{"formula": "ScInAl2N4", "sg": "I-4", "xc": "r2SCAN", "remark": "without LO-TO splitting", "top optical phonon [cm⁻¹]": 691}
{"formula": "B2AsSb", "sg": "R3m", "case": "-1.5% uniaxial strain along [1-100]", "xc": "PBEsol", "remark": "without LO-TO splitting", "top optical phonon [cm⁻¹]": 679}
{"formula": "Zn3ZrTi2N6", "sg": "P31m", "xc": "r2SCAN", "energy of formation [eV per atom]": -1.05}
{"formula": "niobium monoxide", "sg": "R-3m", "xc": "r2SCAN+SOC", "density of states within about 0.2 eV of the Fermi level [states/eV per atom]": 0.436, "mean Fermi velocity [10⁵ m/s]": 7.603}
{"formula": "aluminum nitride", "case": "-1.2% biaxial strain in the (10-10) plane", "xc": "PET-OMat-S+D3(BJ) (machine-learned potential)", "volume [Å³ per atom]": 10.2, "measured": "unstrained AlN (P63mc): volume = 10.43 Å³/atom (diffraction)"}
{"formula": "BaAg2SiSe4", "sg": "I-42m", "xc": "HISS", "calculated band gap [eV]": 1.71, "measured": "band gap = 1.83 eV (tetragonal)"}
{"formula": "Zn4Cd2Te5Se", "sg": "Cm", "xc": "HISS", "volume [Å³ per atom]": 29.5}
{"formula": "MgPtPd2", "sg": "P4/mmm", "case": "-2% biaxial strain in the (001) plane", "xc": "r2SCAN", "strain normal to the (001) plane [%]": 2.828}
{"formula": "CaAg2S2", "sg": "P-3m1", "xc": "HSE06", "calculated band gap [eV]": 1.85}
{"formula": "TaSnSSe3", "sg": "P3m1", "xc": "HSE06+D3(BJ)", "density of states within about 0.2 eV of the Fermi level [states/eV per atom]": 0.409}
{"formula": "aluminium niobate", "sg": "F-43m", "xc": "BLYP", "lowest optical phonon at the zone centre (negative if imaginary) [cm⁻¹]": 57.84}
{"formula": "elemental silver", "case": "-0.75% biaxial strain in the (110) plane", "xc": "r2SCAN+D4", "density of states within about 0.2 eV of the Fermi level [states/eV per atom]": 0.253, "mean Fermi velocity [10⁵ m/s]": 14.83, "Drude plasma energy (mean over directions) [eV]": 9.407, "resistivity times mean free path, ρλ (mean over directions) [10⁻¹⁶ Ω m²]": 8.424, "energy relative to the unstrained cell [meV/atom]": 0.965, "mean in-plane stress, positive in tension [GPa]": -1.312, "measured": "unstrained Ag (Fm-3m): plasma energy = 8.81 eV"}
{"formula": "TiTa2V3N6", "sg": "P3m1", "xc": "PBEsol+DMFT", "largest lasting moment of a d shell in the paramagnet [μB]": 0.210, "largest instantaneous moment of a d shell [μB]": 1.681, "mass enhancement of the quasiparticles": 1.224}
{"formula": "TiMo2Cr", "sg": "P4/mmm", "xc": "PBEsol", "elastic Debye temperature [K]": 425.5}
{"formula": "AuCuInGaTe2Se2", "sg": "P1", "xc": "HSE06", "mean electron mass [electron masses]": 0.07}
{"formula": "MgCd5S2Te4", "sg": "P3m1", "case": "at 6 GPa", "xc": "revM06", "volume [Å³ per atom]": 28.3}
{"formula": "Cu3Ge", "sg": "Pm-3m", "xc": "PBEsol", "volume [Å³ per atom]": 12.2}
{"formula": "Na2Li2BaP2", "sg": "R-3m", "xc": "vdW-DF-cx", "remark": "doubtful: it includes the strain energy of another functional's geometry", "energy of formation [eV per atom]": -0.73}
{"formula": "Ag5Al3", "sg": "Cmmm", "xc": "HSE06", "calculated band gap [eV]": 0.00}
{"formula": "CsKAgSb", "sg": "P21/m", "case": "-3.6% biaxial strain in the (001) plane", "xc": "r2SCAN", "lowest optical phonon at the zone centre (negative if imaginary) [cm⁻¹]": 38.25}
{"formula": "Ga5P3Se3", "sg": "Pmm2", "xc": "r2SCAN", "calculated band gap [eV]": 1.07}
{"formula": "TaWMo2P4", "sg": "Fmm2", "xc": "LDA", "energy of formation [eV per atom]": -0.76}
{"formula": "WRuNi2", "sg": "I4/mmm", "xc": "SOGGA", "density of states within about 0.2 eV of the Fermi level [states/eV per atom]": 1.070, "mean Fermi velocity [10⁵ m/s]": 2.478}
{"formula": "K2YO6I", "sg": "Fm-3m", "xc": "r2SCAN+rVV10", "volume [Å³ per atom]": 13.7}